HSE06 run on monoclinic TaOBr2 (C2/m, monoclinic) finished: calculated minimum direct band gap = 1.96 eV
HSE06 run on orthorhombic Mg2AlO2(BO3) (Pbam, orthorhombic) finished: calculated minimum direct band gap = 7.29 eV
HSE06 run on trigonal ordered Ga0.2Al0.8N (P3m1, trigonal) finished: calculated minimum direct band gap = 4.37 eV, calculated band-gap energy (incl. SOC) = 4.36 eV
HSE06 run on rhombohedral Ag3Cu3Ta2Te8 (R3m, rhombohedral) finished: calculated minimum direct band gap = 1.95 eV
HSE06 run on monoclinic molybdenum(VI) oxide (MoO3) (P2_1, monoclinic) finished: calculated minimum direct band gap = 2.81 eV [experimental value: MoO3 (orthorhombic alpha-MoO3, Pnma): smallest direct gap 3.2 eV (nanostructure, diffuse reflectance spectroscopy)]
HSE06 run on monoclinic Zn5Ga12O2N14 (Pm, monoclinic) finished: calculated minimum direct band gap = 1.93 eV
HSE06 run on tetragonal Hg2SiSe4 (I-42m, tetragonal) finished: calculated minimum direct band gap = 1.67 eV
HSE06+D3 run on tetragonal AgBeAuGeTe4 (I-4, tetragonal) finished: calculated minimum direct band gap = 1.05 eV, mass density = 6.94 g/cc, decomposition energy (negative if stable) = 47 meV per atom
HSE06 run on rhombohedral nitrosonium hexafluoroarsenate ((NO)(AsF6)) (R3, rhombohedral) finished: calculated minimum direct band gap = 5.18 eV
HSE06 run on chalcopyrite zinc tin nitride finished: calculated minimum direct band gap = 1.18 eV
r2SCAN run on tetragonal KSr2V4Si2N11 (P4bm, tetragonal) finished: calculated minimum direct band gap = 1.22 eV
HSE06 run on RbHfON (Pbca) finished: calculated minimum direct band gap = 2.97 eV
HSE06 run on Be3CoS4 (P-43m) finished: calculated minimum direct band gap = 3.10 eV
r2SCAN run on trigonal barium zincate (BaZnO2) (P3_121, trigonal) finished: calculated minimum direct band gap = 2.88 eV
HSE06 run on cubic neodymium pyrogermanate (Nd2Ge2O7) (Fd-3m, cubic) (remark: 4f levels left out) finished: calculated minimum direct band gap = 4.53 eV, calculated band-gap energy (incl. SOC) = 4.32 eV
HSE06 run on orthorhombic NaAlAs4 (Pnma, orthorhombic) finished: calculated minimum direct band gap = 0.78 eV